DFT results

Calculations on PAsO4 (space group Pnma) (-2% biaxial strain in the (100) plane) with DFT-LDA yield a calculated band gap of 4.8 eV.
Calculations on Sr3CrGaO6 (space group R-3c) with PBE+U yield a ΔHf of -2.8 eV atom⁻¹.
Calculations on Ni3MgO4 (space group Pm-3n) with PET-OMat-S (machine-learned potential) yield a G_VRH of 34.17 GPa, an aggregate Young's modulus Y (VRH) of 95.61 GPa, an elastic modulus C11 of 332.7 GPa, an elastic modulus C12 of 70.22 GPa and an elastic modulus C44 of 7.18 GPa.
Calculations on GaAl2Sb3 (space group I-4m2) with DFT (r2SCAN) yield a lattice parameter a of 4.367 Å, a unit-cell parameter c of 18.47 Å, a ρ_calc of 4.611 g/cm3 and a mean NN distance of 2.670 Å.
With SevenNet-0 (machine-learned potential), we obtain for SrTi2HfO6 (space group P4/mmm) a ΔHf of -2.8 eV atom⁻¹.
With DFT (PBE), we obtain for Mn2PdZn (space group P4/mmm) (+1% biaxial strain in the (001) plane) a net magnetic moment μ of 0.0 μB per atom.
Experimentally, CoSb2 (P21/c) has a = 6.508, b = 6.388, c = 6.543 Å (powder, on the paper's own axes) and a density of 8.34 g/cm³ (300 K). Calculations on arsenopyrite-type cobalt diantimonide with DFT (PBE) yield a lattice parameter a of 6.531 Å, a unit-cell edge length b of 6.411 Å, a unit-cell parameter c of 6.567 Å, a ρ_calc of 8.204 g/cm3, a mean NN distance of 2.538 Å and a β (conventional cell) of 117.1 deg.
With PBE+D3(BJ), we obtain for AlB5N3Sb3 (space group C2) an average electron effective mass of 0.56 m_e.